DFT results

Calculations on copper incorporated on the titanium sublattice in TiO2-II (Pbcn, orthorhombic) (1 in 8) with PBE0 yield a computed widest gap near the Fermi level of 2.114 eV, a computed gap between filled and empty levels of 1.431 eV, a net spin moment of the cell of 1 μB and a largest spin moment on one atom of 0.495 μB. In experiments on TiO2 (Pbcn), the band gap is 3.18 eV (powder, nanostructure, valence-loss EELS and UV-VIS diffuse reflectance).

Calculations on a neutral Te vacancy in TeSe2 (C2) (24-atom cell) with r2SCAN+D3(BJ)-ATM yield a computed widest gap near the Fermi level of 0.564 eV and a computed gap between filled and empty levels of 0.000 eV.

Calculations on monoclinic Al3B5N5P3 (Cm, monoclinic) with HSE06+D3(BJ) yield a computed widest gap near the Fermi level of 1.578 eV and a computed gap between filled and empty levels of 1.578 eV.

With HSE06@PBE, we obtain for a neutral fluorine interstitial in α-B2O3 (P3121, trigonal) (45-atom cell) a computed widest gap near the Fermi level of 5.582 eV, a computed gap between filled and empty levels of 2.448 eV, a net spin moment of the cell of 1 μB and a largest spin moment on one atom of 0.325 μB. In the lab, undoped B2O3 (α, hexagonal, P3121) shows a band gap of 9.0 eV.

Calculations on monoclinic Cd3SeTe2 (Cc, monoclinic) with DFT-HSE06 yield a computed widest gap near the Fermi level of 1.410 eV and a computed gap between filled and empty levels of 1.410 eV.

With PBEsol0, we obtain for zinc incorporated on the magnesium sublattice in orthorhombic MgGeN2 (1 in 8) a computed widest gap near the Fermi level of 4.851 eV and a computed gap between filled and empty levels of 4.851 eV. As measured, MgGeN2 (Pna21) has a band gap of 4.28 eV (film, optical transmittance).

With DFT-PBEsol, we obtain for hexagonal Rb3OI (P63/mmc, hexagonal) a computed widest gap near the Fermi level of 1.025 eV and a computed gap between filled and empty levels of 1.025 eV.

Calculations on tetragonal TiSiC2 (P-4m2, tetragonal) with DFT-HSE06 yield a computed widest gap near the Fermi level of 1.639 eV and a computed gap between filled and empty levels of 1.639 eV.